Co$_3$Mn (space group Pm$\bar{3}$m); DFT (LDA); mean density of states in a window of roughly ±0.2 eV centred on E$_F$: 1.357 states/eV per atom; mean Fermi velocity ⟨v$_F$⟩: 2.909 10⁵ m/s; spin polarization around the Fermi energy: 38.64 %; maximum atom-resolved spin moment: 1.733 μ_B [experimental value: Co0.75Mn0.25 (alloy, Fm-3m): ordered moment 0.6 μB (for Co, average moment)]